Within PBE+D3(BJ), the (010) LiAuTe4 surface (space group P2/c) (13.1 Å film) is found to have an electron affinity χ of 3.66 eV.
ZnCdS2 (space group P-4m2) was studied in PBEsol, where its volume per atom equals 21.8 Å^3/atom.
Within PBEsol+D3(BJ), the (10-10) Ca2PbF6 surface (space group P-3m1) (10.3 Å film) (remark: doubtful: it includes the strain energy of another functional's geometry) is found to have a surface energy σ of 0.95 J/m2.
Within PBE, Ta2WSi6 (space group C222) is found to have a DOS within ~0.2 eV of EF of 0.283 states/eV per atom.
Tantalum replacing vanadium in FeRu2V (space group Fm-3m) (1 in 8) was studied in PBEsol, where its lattice parameter a equals 5.935 angstrom, its avg. dopant–NN distance (8 neighbors) equals 2.615 angstrom and its lattice volume change on a per-atom basis equals 1.367 %.
Bismuth replacing tin in SnSiO4 (space group Cmmm) (1 in 8) was studied in PBEsol (remark: doubtful), where its total spin moment per cell equals 0.172 Bohr magnetons and its maximum spin magnetic moment on a single atom equals 0.022 Bohr magnetons.
the (110) cristobalite-like GeSe2 surface (space group I-42d) (6.1 Å film) was studied in PET-OMat-S (machine-learned potential), where its surface energy σ equals 0.37 J/m2.
the (11-20) InAl3AsSb3 surface (space group R3m) (13.0 Å film) was studied in HSEsol, where its calculated VBM–CBM gap equals 0.78 eV.
In2Sc2GaAlN6 (space group Cm) was studied in PBEsol, where its volume per atom equals 13.4 Å^3/atom.
Within PBEsol+SOC, tin replacing silicon in tetragonal WSi2 (space group I4/mmm) (under +2% of biaxial strain in the (001) plane, 25% Sn) is found to have a DOS within ~0.4 eV of EF of 0.180 states/eV per atom.
Within HSE06@PBE, the (11-20) AlGaN2 surface (space group P3m1) (9.5 Å film) is found to have a calculated Eg^dir of 3.483 eV.
Within r²SCAN+rVV10, a 2D slab of ZnPbO2 (space group P4mm) (4 layers) is found to have a ⟨dNN⟩ of 2.081 angstrom, a distance between the outermost atomic planes of 14.68 angstrom and a mean interlayer d-spacing of 4.351 angstrom.
the (100) GeSiO4 surface (space group P21) (13.2 Å film) was studied in HSE06@PBE, where its calculated Eg^dir equals 3.198 eV.
A neutral germanium-on-silicon antisite defect (next to 2 C) in Si4C3Ge (space group Pmm2) (32-atom cell, from the pure elements) was studied in LDA (remark: doubtful: it includes the strain energy of another functional's geometry), where its defect formation energy equals 0.52 eV.
As measured, HfO2 (monoclinic, P21/c) has a smallest direct gap of 5.61 eV (powder, 300 K, diffuse reflectance). HfO2 (space group C2/m) was studied in PBE0@PBE, where its calculated Eg^dir equals 7.888 eV.
Within PW91, the (110) PtHfSi surface (space group F-43m) (6.5 Å film) is found to have an E_vac − EF of 3.81 eV.
the (11-20) Al2SrSi2 surface (space group P-3m1) (6.3 Å film) was studied in PET-OMAD-S (machine-learned potential), where its surface energy σ equals 0.90 J/m2.
Within PET-MAD-S 1.6 (machine-learned potential), chlorine replacing tellurium (site 2 of 4) in Sb2SeTe2 (space group P1) (1 in 12) (remark: doubtful: it includes the strain energy of another functional's geometry) is found to have a substitution energy of -0.75 eV.
In6PAs5 (space group Pm) was studied in r²SCAN, where its lattice parameter a equals 7.437 angstrom, its cell length b equals 4.298 angstrom, its cell parameter along the c axis equals 10.52 angstrom, its ρ equals 5.406 g/cm^3, its ⟨dNN⟩ equals 2.616 angstrom and its β (conventional cell) equals 90.05 deg.
Within PBE, copper replacing nickel in Ni2Co3Si10 (space group P-1) (1 in 4) (remark: doubtful: it includes the strain energy of another functional's geometry) is found to have a substitution energy of 1.59 eV.
the (110) In2Sc3N5 surface (space group I4/mmm) (9.1 Å film) was studied in vdW-DF-C09, where its electron affinity χ equals 3.33 eV.
RuCuAl4 (space group R-3m) was studied in PBEsol, where its DOS within ~0.4 eV of EF equals 0.389 states/eV per atom.
Sn2SiGeO8 (space group Pmmm) was studied in PBEsol, where its average distance from Si to its 6 nearest neighbors equals 1.882 angstrom.
A neutral antimony vacancy defect (site 4 of 4) in Al3AsSb2 (space group P3m1) (36-atom cell, from the pure elements) was studied in PBE (remark: doubtful: it includes the strain energy of another functional's geometry), where its defect formation energy equals 2.93 eV.